First-principles data

- Cr2AgSe4 (space group #227), spins up-up-down-down: BEEF-vdW largest local magnetic moment (spin contribution) 2.857 μ_B, E − E(FM start) 108.1 meV per Cr atom
- CrNb3C2N2 (space group P3m1): r²SCAN theoretical bandgap 0.00 eV
- Mg4Pd3In (space group #123), -2.4% uniaxial strain along [001]: PBEsol V/N 16.8 Å^3/atom
- Ta3Zr2CN4 (space group #156): PET-OMat-S (machine-learned potential) V/N 11.6 Å^3/atom
- ordered LiIn0.5Ga0.5S0.5Se1.5 (space group #1): PBE0 theoretical bandgap 3.67 eV
- rutile-type PdF2, started as rutile: SCAN+rVV10 V/N 13.2 Å^3/atom [experimental value: volume 13.64 Å³/atom (diffraction)]
- Co3Mn2Pd2Ni (space group #115): WC V/N 12.1 Å^3/atom
- PtCo3B2 (space group Fmm2): PET-OMat-S (machine-learned potential) V/N 9.7 Å^3/atom